PtNi3Fe4 (Pmma, #51) was studied in DFT-r2SCAN, where its saturation magnetization equals 1.72 T and its spin polarisation P(E_F) equals -57 %.

Within DFT-r2SCAN, CuFeP6 (C2/m, #12) is found to have a ħω_p of 2.13 eV, a v_F,rms of 2.87 ×10⁵ m/s, a product of resistivity and mean free path of 33.8 ×10⁻¹⁶ Ω m², a minimum plasma frequency of 1.59 eV, a Drude plasma energy (maximum over directions) of 2.43 eV and a resistivity scaling figure of merit ρλ for the best axis of 26.7 ×10⁻¹⁶ Ω m².

Within DFT-HSE06, C12H19N5O2 (P-1, #2) is found to have a calculated smallest direct band-gap energy E_g,dir of 3.56 eV and a calculated SOC-corrected band gap of 3.53 eV.

Within r2SCAN+rVV10, MoTa2Te2S4 (P3m1, #156) is found to have a ħω_p of 1.79 eV, a v_F,rms of 2.12 ×10⁵ m/s, a product of resistivity and mean free path of 38.9 ×10⁻¹⁶ Ω m², a minimum plasma frequency of 0.22 eV, a Drude plasma energy (maximum over directions) of 2.19 eV and a resistivity scaling figure of merit ρλ for the best axis of 26.2 ×10⁻¹⁶ Ω m².

Within DFT-r2SCAN, YGeSi (Cmcm, #63) is found to have an absorption cross section per unit volume of a small sphere in water from 400 to 700 nm of 17 μm²/μm³ and an absorption cross section per unit volume of a small sphere in water from 700 to 1350 nm of 6.1 μm²/μm³.

Within DFT-r2SCAN, Mg2Ca6P (Fm-3m, #225) is found to have a volume per atom of 35.6 A^3/atom.

Within DFT-r2SCAN, In2ZnCa2 (C2/m, #12) (remark: metallic, and in good metals electrons carry most of the heat) is found to have a B/G of 1.76, a speed of sound (longitudinal) of 4.01 km s⁻¹, a transverse acoustic velocity of 2.28 km s⁻¹, an average sound speed v_avg of 2.54 km s⁻¹, a Θ_D of 253 K and a minimum phonon thermal conductivity of 0.53 W/(m K).

Within DFT-HSE06, AgTaS3 (P21/m) is found to have a calculated bandgap energy of 0.71 eV.

Within DFT-r2SCAN, Ag8Se (I4/mmm, #139) is found to have a volume per atom of 17.8 A^3/atom.

Within DFT-r2SCAN, Ir2CoY8 (C2/m, #12) (remark: metallic, and in good metals electrons carry most of the heat) is found to have a B/G of 2.61, a speed of sound (longitudinal) of 3.74 km s⁻¹, a transverse acoustic velocity of 1.89 km s⁻¹, an average sound speed v_avg of 2.11 km s⁻¹, a Θ_D of 206 K and a minimum phonon thermal conductivity of 0.45 W/(m K).

La3Ge2Si4 (C2/m) was studied in DFT-r2SCAN, where its Ge 4p orbital occupancy per atom equals 2.7, its centroid of the occupied Ge 4p PDOS (E_F = 0) equals -3.58 eV, its Si 3p orbital occupancy per atom equals 2.7 and its centroid of the occupied Si 3p PDOS (E_F = 0) equals -3.69 eV.

Within DFT-r2SCAN, Ga2La4O (I4/mmm, #139) is found to have a formation energy from the elements of -1.23 eV per atom.

Within r2SCAN+rVV10, BiTeS (C2/m, #12) is found to have an interband absorption onset energy of 0.57 eV, a solar energy absorption of an opaque layer of 56 %, a VLT (10 nm film) of 33 %, a hyperbolic window width of 0.00 eV and an average interband ε₂ between 800 and 2500 nm of 13.

Pt4ZrMg3 (Pmma, #51) was studied in DFT-r2SCAN, where its 450 nm reflectance equals 56 %, its 550 nm reflectance equals 58 %, its 633 nm reflectance equals 59 % and its 650 nm reflectance equals 59 %.

Within r2SCAN+rVV10 shifted to the HSE06 gap, SrCa5Br12 (C2/m) is found to have a long-wavelength refractive index of 1.77, an electronic dielectric constant of 3.14, a real part of the complex refractive index at 589 nm of 1.80, a zero-frequency electronic birefringence Δn(0) of 0.032, a birefringence Δn at 589 nm of 0.034 and a ν_d of 34.

Within DFT-HSE06, Hg3Tl10Cl16 (I4/m, #87) is found to have a calculated smallest direct band-gap energy E_g,dir of 3.34 eV, a calculated SOC-corrected band gap of 3.26 eV and a calculated minimum direct band gap with spin-orbit coupling of 3.28 eV.

FeNi2 (C2/m) was studied in r2SCAN with spin–orbit coupling, where its anisotropy constant K equals 0.45 MJ/m³, its anisotropy energy E_ani equals 0.031 meV per magnetic atom, its anisotropy field equals 0.74 T, its dimensionless magnetic hardness (κ) equals 0.49, its theoretical maximum energy product equals 464 kJ/m³ and its spin-only saturation magnetization μ₀M_s equals 1.53 T. Experiment gives FeNi2 (alloy, Fm-3m) a saturation moment per atom of 1.444 μB (2 K, SQUID).

Within DFT-r2SCAN, MgAg2Sb (I4/mmm) is found to have a color coordinate L* of 78, a color coordinate a* of 4, a CIE 1976 b* coordinate of 1 and a chroma in the CIE L*a*b* colour space of 4.

Within DFT-r2SCAN, Sc3Zr2Sb3 (P63/mcm) is found to have an average interband ε₂ between 800 and 2500 nm of 28.

Within DFT-r2SCAN, AlNi6As (P4/mmm, #123) is found to have an As 4p orbital occupancy per atom of 3.6 and a centroid of the occupied As 4p PDOS (E_F = 0) of -5.83 eV.

Cs3BiP2O8 (P-3m1, #164) was studied in DFT-HSE06, where its calculated smallest direct band-gap energy E_g,dir equals 5.29 eV, its calculated SOC-corrected band gap equals 4.29 eV and its calculated minimum direct band gap with spin-orbit coupling equals 4.49 eV.

Within DFT-r2SCAN, AgSb (C2/m, #12) is found to have a mean atoms-in-molecules (AIM) charge on Ag of 0.02 e and a mean atoms-in-molecules (AIM) charge on Sb of -0.02 e.

Pd2NiSb4 (C2/m, #12) was studied in DFT-r2SCAN, where its Ni 3d orbital occupancy per atom equals 8.9, its centroid of the occupied Ni 3d PDOS (E_F = 0) equals -2.33 eV, its Pd 4d orbital occupancy per atom equals 9.3, its centroid of the occupied Pd 4d PDOS (E_F = 0) equals -3.70 eV, its Sb 5s orbital occupancy per atom equals 1.7 and its centroid of the occupied Sb 5s PDOS (E_F = 0) equals -9.50 eV.

Within DFT-r2SCAN, La2Ge2Si (C2/m, #12) is found to have a ρ × λ (worst axis) of 45.4 ×10⁻¹⁶ Ω m².